As measured, unstrained Cl2Pb (Pnma) has a volume of 25.91 Å³/atom (diffraction). Within PBEsol, cotunnite (Cl₂Pb) in Pnma ((001)-plane biaxial strain: +3%) is found to have a cell volume per atom of 26.4 Å³/atom. Within HSE06, the lead zirconium oxide PbZrO₃ in Pm3̄m (lattice parameters set to PbTiO₃ values) is found to have a calculated VBM–CBM gap of 3.45 eV. In the lab, BaO3Ti (Pm-3m) shows a volume of 12.87 Å³/atom (diffraction). Within PBEsol, cubic BaO₃Ti in Pm3̄m is found to have a cell volume per atom of 12.6 Å³/atom. GeN₂Zn in P3m1 (+0.8% uniaxial deformation along [112̄0]) was studied in LDA, where its softest optical mode frequency at q = 0 (negative if unstable) equals 119.4 cm⁻¹. Within PBE, the Hf-Cu-Al compound Hf₂CuAl₃ in Cm ((001) biaxial strain, ε_∥ = -3%, ε_⊥ = 0) is found to have a calculated VBM–CBM gap of 0.00 eV. Fe4CoPtNi4 in Pm (+3% biaxial strain in the (001) plane) was studied in EAM (force field), where its cell volume per atom equals 11.9 Å³/atom. Within PBE, the niobium vanadium nitride Nb₅VN₃ in Cm ((001)-plane biaxial strain: +1.5%) is found to have a cell volume per atom of 13.3 Å³/atom. Within PBEsol, V2FeAu in P4/mmm (at 12 GPa) is found to have a cell volume per atom of 12.7 Å³/atom. Experiment gives C (diamond, Fd-3m) a band gap of 5.47 eV (undoped). Within PBE0@PBE, C in Fd-3m (-1% uniaxial strain along [110]) is found to have a calculated VBM–CBM gap of 5.84 eV. Within PBE+D3(BJ), NbO₂S₂Ta in Cm ((100)-plane biaxial strain: +2.4%) is found to have a density of electronic states g(E) within roughly 0.2 eV on either side of the Fermi level of 0.431 states/eV per atom, a strain energy of 19.74 meV/atom and a mean in-plane stress σ_∥ (positive = tensile) of 8.184 GPa. Within r2SCAN, an ultrathin sheet of S₄Se₂Sn₂Ti (remark: doubtful: it includes the strain energy of another functional's geometry) is found to have an enthalpy of formation of -0.75 eV/atom. the niobium zirconium oxide NbZr₃O₈ in P4̄m2 ((001)-plane biaxial strain: -1%) was studied in PET-OMAD-S (machine-learned potential), where its strain energy equals 4.031 meV/atom and its mean in-plane stress σ_∥ (positive = tensile) equals -5.963 GPa. Within PBE0@PBE, GaAlAs2 in P3m1 (at 1.5 GPa) is found to have a calculated min. direct gap of 2.361 eV. Within r2SCAN, Bi₃In₃SbTl in Amm2 is found to have a cell volume per atom of 31.0 Å³/atom. Within BLYP, the hafnium tin nitride Hf₃Sn₃N₈ in R3 is found to have a calculated min. direct gap of 1.331 eV. When HfTiO4 (orthorhombic, Pbcn) is measured, the optical gap is 3.42 eV (film, annealed, indirect allowed transition, XPS Hf:Ti 0.38:0.62, optical absorption). the hafnium titanium oxide HfTiO₄ in I4̄m2 was studied in PBEsol, where its calculated VBM–CBM gap equals 2.25 eV. Within r2SCAN, the Pd-Pt compound PdPt in P4/mmm (lattice parameters set to NiPt values) is found to have a density of electronic states g(E) within roughly 0.2 eV on either side of the Fermi level of 1.252 states/eV per atom and a mean magnitude of the group velocity on the Fermi surface of 4.503 10⁵ m/s. In the lab, AlBaGeH (P3m1) shows a = 4.344 Å (295 K, powder X-ray diffraction). AlBaGeH in P3m1 was studied in PBEsol, where its lattice constant a equals 4.328 angstrom, its unit-cell edge length c equals 5.089 angstrom, its density equals 4.785 g/cm3, its average nearest-neighbor distance ⟨d_NN⟩ equals 2.148 angstrom, its minimum distance from Al to its nearest neighbors equals 1.743 angstrom and its longest Al–neighbour distance in the first coordination sphere equals 1.743 angstrom. Within MACE-MPA-0 (machine-learned potential), the barium lead niobium oxide BaPbNb₂O₆ in P4/mmm (remark: without LO-TO splitting) is found to have a highest Γ-point phonon frequency of 441 cm⁻¹. Within r2SCAN+rVV10, Ge₃Ir₄Si in Cm (lattice parameters set to Co₄SiGe₃ values) is found to have a density of electronic states g(E) within roughly 0.2 eV on either side of the Fermi level of 0.323 states/eV per atom. Within EAM (force field), hcp Au in P63/mmc (remark: without LO-TO splitting) is found to have a highest Γ-point phonon frequency of 117 cm⁻¹. the Li-Ag compound LiAg₇ in Fm3̄m (lattice parameters set to LiPt₇ values) was studied in PET-OMAD-S (machine-learned potential), where its B_0 equals 175 GPa. Within PBE, the Ta-Mo compound TaMo in Cmmm is found to have a v_t (polycrystal) of 2.394 km s⁻¹ and a Debye temperature derived from elastic moduli of 312.1 K. Within PBE, Al₃As₂P in P3m1 is found to have a density of 3.202 g/cm3, an average nearest-neighbor distance ⟨d_NN⟩ of 2.431 angstrom, a lattice constant a of 4.000 angstrom, a unit-cell edge length c of 9.798 angstrom and a ⟨d_NN⟩ (Al site, 4-fold coordination) of 2.450 angstrom.